BaHg2(BO3)2 [P-1, triclinic]; r2SCAN; effective mass of electrons at an angle of 14° to the crystallographic b axis: 0.58 m_e; effective mass of conduction electrons along a direction inclined 27° to the reciprocal lattice vector a*: 0.83 m_e; electron effective mass at 19° from the normal to the ab plane: 1.1 m_e
SrFe6Ge6 [P6/mmm, hexagonal]; r2SCAN; largest spin magnetic moment in an atom-centered sphere: 2.61 Bohr magnetons; energy by which the best altermagnetic configuration is favored over the best non-altermagnetic one: -293 meV per magnetic atom
Ca11(CN2)2N6 [P42/mnm]; r2SCAN; occupation n_2p per C atom: 2.0; carbon 2p band centre (filled states only, valence band top at zero): -7.19 eV; occupation n_2p per N atom: 4.6; nitrogen 2p band centre (filled states only, valence band top at zero): -2.14 eV
Ru3IrGa4 [Pmmm]; r2SCAN; CIE 1976 lightness: 66; CIELAB a*: -4; CIE b*: -9; CIELAB chroma C*: 10
InAsO4 [I41/amd, tetragonal]; r2SCAN; density of states effective mass for electrons: 0.26 m_e; 300 K effective density of conduction-band states NC: 3.3e+18 per cm³; energy separation between the two lowest conduction bands: 2.83 eV; mh*: 4.3 m_e; valence-band density-of-states effective mass: 6.1 m_e; valence-band effective DOS at 300 K: 3.7e+20 per cm³
TiTa3Nb2 [Cmmm, orthorhombic]; r2SCAN; stiffness coefficient c11: 233 GPa; stiffness coefficient c12: 148 GPa; stiffness coefficient c13: 136 GPa; stiffness coefficient c22: 221 GPa; stiffness coefficient c23: 137 GPa; stiffness coefficient c33: 229 GPa
La4Au2N [I4/mmm]; r2SCAN; DOS at EF: 0.79 per eV per atom
PdCuAuIn [F-43m, cubic]; r2SCAN; formation enthalpy: -0.24 eV/atom
ordered Mg0.5Zn0.5Ga2 [P-1, triclinic]; r2SCAN; average net Bader charge per Mg atom: 1.56 e; average net Bader charge per Zn atom: -0.11 e; average net Bader charge per Ga atom: -0.36 e
La2MgS3 [P-3m1, trigonal]; r2SCAN; bulk modulus B0: 78 GPa
PtRuO4 [Cmmm, orthorhombic]; r2SCAN; bulk modulus B0: 264 GPa
Nb2VB6 [P6/mmm, hexagonal]; r2SCAN; maximum ρλ over the transport axes: 11.1 ×10⁻¹⁶ Ω m²
Ba2Pt4GeAs3 [P-4m2, tetragonal]; r2SCAN; occupation n_4p per Ge atom: 2.9; normalized first moment of the occupied Ge 4p projected density of states about EF: -3.40 eV; occupation n_4s per As atom: 1.7; normalized first moment of the occupied As 4s projected density of states about EF: -11.55 eV; occupation n_4p per As atom: 3.7; normalized first moment of the occupied As 4p projected density of states about EF: -4.05 eV
Ni4PdCu [C2/m, monoclinic]; r2SCAN; smallest nickel–nickel separation d_min: 2.46 angstrom; first-neighbor distance r(Ni–Cu): 2.49 angstrom; first-neighbor distance r(Ni–Pd): 2.53 angstrom
MoRh5Zn4 [P4/mmm]; r2SCAN; bulk modulus B0: 213 GPa
MgPd3Au [C2/c]; r2SCAN; Fermi-level density of states g(EF) in the presence of SOC: 0.36 per eV per atom
Na3Zn2O4 [Pnnm, orthorhombic]; r2SCAN; mean Na Bader volume: 8.1 Å3; mean Zn Bader volume: 10.7 Å3; mean O Bader volume: 16.2 Å3
C7H7N5O3 [P-1, triclinic]; r2SCAN+rVV10; volume per atom: 8.2 Å3/atom; vs measured: volume = 8.72 Å³/atom (295 K, diffraction)
YPd2In7 [I4/mmm, tetragonal]; r2SCAN; orbital-resolved DOS at EF for Y 4d (eV⁻¹ per Y atom): 0.52; orbital-resolved DOS at EF for Pd 4d (eV⁻¹ per Pd atom): 0.13; orbital-resolved DOS at EF for In 5s (eV⁻¹ per In atom): 0.054; orbital-resolved DOS at EF for In 5p (eV⁻¹ per In atom): 0.24
VRh2Ir [Amm2, orthorhombic]; r2SCAN; calculated band-gap energy (incl. SOC): 0.00 eV
Ba3Rh3Sn [Cmcm, orthorhombic]; r2SCAN; volume per atom: 27.5 Å3/atom
Hf5MnSn2 [I4/mcm, tetragonal], Mössbauer hyperfine parameters of 119Sn; r2SCAN; isomeric shift of Sn referred to CaSnO3 or SnO2: 1.62 mm/s; Sn quadrupole splitting: -1.35 mm/s; EFG tensor eigenvalue Vzz for Sn: 14.7 ×10²¹ V/m²; asymmetry parameter η of the Sn EFG tensor: 0.82
MnCr2TiO6 [R3, rhombohedral]; r2SCAN; mean Mn spin magnetic moment including the spin polarization it induces: 4.86 Bohr magnetons
Zn3BeS4 [R3m, rhombohedral]; r2SCAN; average net Bader charge per Zn atom: 0.96 e; average net Bader charge per Be atom: 1.68 e; average net Bader charge per S atom: -1.14 e